Br(Cl) in cubic strontium dichloride (substituted fraction x = 1/16) was studied in PBE, where its computed widest gap in the density of states around E_F equals 5.096 eV and its computed energy gap between occupied and unoccupied states equals 5.096 eV. When undoped SrCl2 (Fm-3m) is measured, the band gap is 7.5 eV.
Within PBE, a (11-20)-oriented trigonal barium silicide surface (4.1 Å thick) is found to have a slab thickness between the outermost nuclei of 2.312 Å.
Within PBE, a (11-20)-oriented 2H-indium monoarsenide surface (8.7 Å thick) is found to have a surface energy per unit area of 0.39 J/m2. As measured, InAs (F-43m) has a surface energy of 0.43 J/m² (single crystal, (110) face, indentation).
Within r²SCAN, Sb(As) (next to 2 Hf and 4 Mo) in HfMoAs2 (Imm2) (substituted fraction x = 1/18) (remark: doubtful: the average over energy may be far from the value at the Fermi level itself, and can even change the other way) is found to have an average DOS within approximately ±0.4 eV of the Fermi level of 0.238 states/eV per atom.
FeCoO2 (P4/mmm) was studied in revPBE (remark: not the ground state; doubtful: it includes the strain energy of another functional's geometry), where its E_form equals -0.70 eV atom⁻¹.
a (100)-oriented TiVO4 surface (I-4m2) (3.8 Å thick) was studied in PBE, where its net spin moment equals 0.14 μB per atom.
S(Cl) in PbClI (Pnma) (substituted fraction x = 1/8) was studied in PBE, where its net spin magnetization integrated over the cell equals 0.996 μB and its highest spin magnetic moment among all atomic sites equals 0.215 μB.
SnGe (P-3m1) was studied in rev-vdW-DF2, where its average DOS within approximately ±0.4 eV of the Fermi level equals 0.493 states/eV per atom.
Within r²SCAN+D3(BJ), neutral Zr(Pt) in ZrPtSe3Te (P3m1) (24-atom supercell) is found to have a mean outward displacement of first-shell atoms from the defect site of 0.167 Å and a maximum displacement of a host atom from its unrelaxed position of 0.214 Å.
Within PBE, a (111)-oriented L12 Ni3Fe surface (6.1 Å thick) is found to have a work function Φ of 5.00 eV.
Within r²SCAN, a (10-10)-oriented NbReSi surface (P-62m) (5.9 Å thick) (remark: doubtful: it includes the strain energy of another functional's geometry) is found to have a surface energy per unit area of 2.83 J/m2.
The (0001) surface of Y2O3 (R-3c) (7.6 Å film) was studied in SevenNet-l3i5 (machine-learned potential), where its surface energy per unit area equals 1.28 J/m2. As measured, Y2O3 (cubic, Ia-3) has a mean surface energy of 1.66 J/m² (surface enthalpy).
Within GFN1-xTB (tight binding), neutral V(C) (site 1 of 6) in SnSi5C6 (Cm) (36-atom supercell) (remark: doubtful) is found to have a computed widest gap in the density of states around E_F of 0.833 eV.
Within PBE0@PBE, a sheet of ZnSnS2 (R3m) (1 layer) is found to have a computed energy band gap of 3.10 eV.
The (001) facet of sellaite (magnesium difluoride) (7.5 Å thick) was studied in HSE06@PBE, where its E_vac − E_CBM equals 1.45 eV.
a (100)-oriented Pb2SnSe3 surface (I4/mmm) (4.3 Å thick) was studied in optB86b-vdW, where its computed energy band gap equals 1.29 eV. Experimentally, Pb2SnSe3 (alloy, Fm-3m) has a band gap of 0.1 eV (film, doped, 2 K, infrared Landau-level magneto-spectroscopy).